Calculated properties

Zr2MoAu in P4/mmm by MACE-MPA-0 (machine-learned potential) → volume per atom 19 Å3/atom
C6F4I2 in #14 by rVV10 → volume per atom 17 Å3/atom [lab value: volume 17.39 Å³/atom (180 K, diffraction)]
TiMnCl6 in #148 by PBE0 → highest spin magnetic moment among all atomic sites 4.500 μ_B, median energy of optical transitions 7.782 eV
Al3InAsSb3 in #38 by PBEsol → directional harmonic mean hole mass ⟨1/m_h*⟩⁻¹ 0.121 m₀, median energy of optical transitions 3.383 eV
FeNi2Co2Pt4 in Cm by r2SCAN → calculated VBM–CBM gap 0.0 eV
ReVMo2Te8 in #44, +2% (010) biaxial strain by HSE06 → calculated VBM–CBM gap 0.6 eV
Sn6Ba in #63 by HSEsol → volume per atom 33 Å3/atom
Ti2Fe2Ir4CoNi3Ga4 in Fmm2 by PET-OMat-S (machine-learned potential) → lowest zone-center optical phonon frequency (negative if imaginary) 83.74 cm^-1
PtSr2H4 in #139 by rSCAN → formation energy per atom -0.7 eV per atom
Au5Mo in #10, +1.6% (001) biaxial strain by SevenNet-l3i5 (machine-learned potential) → volume per atom 18 Å3/atom
Zn3SnPb2As3Sb3 in Cm by PBEsol → formation energy per atom 0.0 eV per atom
rock-salt HgS in Fm-3m by PBEsol → volume per atom 20 Å3/atom [lab value: HgS (F-43m): volume 25.05 Å³/atom (diffraction)]
Mg6TiSe8 in Fm-3m by r²SCAN+rVV10 → directional harmonic mean hole mass ⟨1/m_h*⟩⁻¹ 0.478 m₀
Cd6Hg2S7Se in #156 by HSE06 → calculated VBM–CBM gap 1.3 eV
SnCuSr in #194 by PET-OMAD-S (machine-learned potential) → modulus of rigidity (Hill average) 14.38 GPa, Young's modulus (Voigt–Reuss–Hill average) 38.72 GPa, elastic modulus C11 76.66 GPa, elastic modulus C12 60.57 GPa, elastic modulus C13 25.42 GPa, elastic modulus C33 42.21 GPa
SrS in Pm-3m, at 3 GPa by PBEsol → volume per atom 22 Å3/atom [lab value: SrS (Fm-3m) at ambient pressure: volume 27.27 Å³/atom (diffraction)]